Be3HgSe4 in P-43m, cubic | SCAN | calculated band gap Eg: 1.96 eV
TaMoO4 in I41md, (100) surface, 3.4 Å film | r²SCAN | calculated band gap Eg: 0.00 eV
Y2STeSe in Cm, monoclinic | evGW0@r2SCAN | calculated band gap Eg: 2.64 eV
KIrS2 in P-3m1, trigonal, (11-20)-oriented surface, 14.7 Å film | HSE12+SOC | calculated band gap Eg: 1.81 eV
W5As4 in I4/m, tetragonal, (110)-oriented surface, 13.6 Å film | r2SCAN+SOC | calculated band gap Eg: 0.00 eV
Sn4Ge4SeS3Te4 in Cm, monoclinic | HSE | calculated band gap Eg: 0.82 eV
chalcopyrite CdSiAs2 in I-42d | HSE | calculated band gap Eg: 1.54 eV; vs lab value: band gap = 1.6 eV
HfNi3Ge2 in P63/mmc, (10-10) surface, 3.5 Å film | r²SCAN | calculated band gap Eg: 0.00 eV
Ga4P3Sb in Cm, monoclinic, (010)-oriented surface, 5.9 Å film | HISS+SOC | calculated band gap Eg: 1.05 eV
Ca2CoTeO6 in P21/c | r2SCAN+rVV10 | calculated band gap Eg: 1.33 eV
Ta5Nb3N6 in C2/m, monoclinic | HSE | calculated band gap Eg: 0.00 eV
Ca2Ni4AlGa3 in C222, orthorhombic | r²SCAN | calculated band gap Eg: 0.00 eV
RhAsP in P21/c | LAK | calculated band gap Eg: 0.64 eV
La3Ni4Si2 in C2/m, monoclinic | HSE | calculated band gap Eg: 0.00 eV
MoRu2 in P63/mmc | HSEsol | calculated band gap Eg: 0.00 eV
Sr2AuAl in R3m, rhombohedral | MS0 | calculated band gap Eg: 0.00 eV
MoGeSi in P4/nmm | GGA-PBEsol | calculated band gap Eg: 0.00 eV
ScTaCo2Bi2 in Pmn2_1, orthorhombic | HSE03+SOC | calculated band gap Eg: 0.91 eV
Pt2SSe2Te in P2_1, monoclinic, nanosheet, 3 layers | HSE12+SOC | calculated band gap Eg: 1.58 eV
Sr3In2P4 in Pnnm, orthorhombic, (001)-oriented surface, 8.6 Å film | TASK | calculated band gap Eg: 1.61 eV
BaCF in C2/m, monoclinic, (010)-oriented surface, 8.7 Å film | r2SCAN+rVV10 | calculated band gap Eg: 3.25 eV
MgZnSSe in P6_3mc, hexagonal, (10-10)-oriented surface, 10.4 Å film | N12-SX | calculated band gap Eg: 2.96 eV
ScAgZn2 in Fm-3m, (110) surface, 13.5 Å film | GGA-PBEsol | calculated band gap Eg: 0.00 eV
CsCaInBr6 in P312, trigonal, (11-20)-oriented surface, 3.6 Å film | HSE | calculated band gap Eg: 4.03 eV
Fe3Ni in R-3m, rhombohedral, (0001)-oriented surface, 5.7 Å film | HISS | calculated band gap Eg: 0.00 eV
RhZn2Al6 in P-62m, hexagonal, (10-10)-oriented surface, 12.3 Å film | HSE | calculated band gap Eg: 0.00 eV
Sr2IrAuIn4 in Pm | HISS | calculated band gap Eg: 0.00 eV
HfV5 in P2/m, monoclinic | WC | calculated band gap Eg: 0.00 eV
Pb2HgSnTeSe3 in Pm | GGA-PBEsol (remark: doubtful: the cells may differ in a second way, such as a distortion that only some of them made, so their differences needn't come from the stated change) | calculated band gap Eg: 0.00 eV
CaTiF6, (001) film, about 8 Å thick, with H for the outermost F | HSE | calculated band gap Eg: 4.51 eV
CaCoMnGe2 in I-4m2, tetragonal, (100)-oriented surface, 7.9 Å film | HSEsol | calculated band gap Eg: 0.00 eV
YBiV2O8 in I-4m2, (100) surface, 7.2 Å film | HSE | calculated band gap Eg: 4.59 eV; vs lab value: bulk Bi0.5Y0.5VO4 (alloy, I41/amd): band gap = 2.7 eV (diffuse reflectance onset)